Simulation summary

formula, symmetry, method, remark, E_f [eV/atom], measured
S2TeZn3, "I-4m2, #119", DFT (LDA), -, -0.69, -
Al2FePt, "P4/mmm, #123", TPSS, doubtful: it includes the strain energy of another functional's geometry, -0.71, -
Y2ScAg3, P4/mmm, DFT-HSE06, -, -0.32, -
Cl6Cs2MgSn, "Fm-3m, #225", DFT-PBEsol, -, -1.76, -
AlPSeZn, "R3m, #160", rSCAN, doubtful: it includes the strain energy of another functional's geometry, -0.79, -
NiAlH6, R-3, DFT-HSE06, -, 0.13, -
ordered CaZnSi0.75Ge0.25, "Imm2, #44", DFT-r2SCAN, -, -0.55, -
LuO2ScY6, "Fm-3m, #225", DFT-r2SCAN, -, -1.19, -
Mo3V4Zr, "P4/mmm, #123", PET-OMat-S (machine-learned potential), -, 0.00, -
MoCu3, P63/mmc, AM05, -, 0.35, -
ordered Hg0.5Zn0.5S, "Pna21, #33", MACE-MPA-0 (machine-learned potential), -, -0.47, -
As2Ba2Ca2O, "I4/mmm, #139", SevenNet-0 (machine-learned potential), -, -1.75, -
ordered Zr0.5Hf0.5Se2, "C2/m, #12", RPA@r2SCAN, -, -1.49, -
CuLu3Sb2Te2, "P-4m2, #115", WC, doubtful: it includes the strain energy of another functional's geometry, -0.50, -
MgCdZn2Te4, R3m, MACE-MPA-0 (machine-learned potential), -, -0.58, -
KLaO6Sn2, "Imm2, #44", DFT (LDA), -, -2.33, -
Co3RuY2, "R-3m, #166", MACE-MPA-0 (machine-learned potential), -, -0.21, -
In3AlNAs3, Cm, PET-OMat-S (machine-learned potential), -, -0.17, -
CdGaIrRh, "F-43m, #216", DFT-PBEsol, -, -0.21, -
barium metatantalate, "P4/mmm, #123", DFT-PBEsol, -, -3.04, -
Nb2TaTiW2, "Cmmm, #65", PET-OMAD-S (machine-learned potential), -, 0.00, -
In2Ni3Sn, "R32, #155", DFT-r2SCAN, -, -0.11, -
MoNbSi, "P-62m, #189", AM05, -, -0.63, -
Ag2BaMg, "R-3m, #166", SOGGA, -, -0.19, -
Hf2NbCN, R3m, vdW-DF-cx, doubtful: it includes the strain energy of another functional's geometry, -1.22, -
BiCoSe, "Pmn21, #31", RPA@r2SCAN, -, -0.22, -
strontium molybdate, "I41/amd, #141", DFT-r2SCAN, -, -2.73, "SrMoO4 (I41/a): formation enthalpy -370 kcal/mol, or -2.67 eV/atom (298 K)"
BaBr4Ca2I2, "C2, #5", DFT-r2SCAN, -, -2.35, -
As2Cs2HgNa2, "R-3m, #166", PET-MAD-S 1.6 (machine-learned potential), -, -0.48, -
Pd3In, Pm-3m, mBEEF, -, -0.47, "Pd3In (I4/mmm): formation enthalpy -212.6 kJ/mol (powder, 320 K, liquid-tin solution calorimetry)"
AlPt3, "I4/mcm, #140", DFT (LDA), -, -0.73, AlPt3 (P4/mbm): formation enthalpy -280 kJ/mol (quoted from the de Boer 1988 and Pretorius 1991 compilations)
tantalum hemicarbide, "P-31m, #162", DFT-HSE06, -, -0.72, "Ta2C (P-3m1): formation enthalpy -208.4 kJ/mol, or -0.71985 eV/atom (298.15 K)"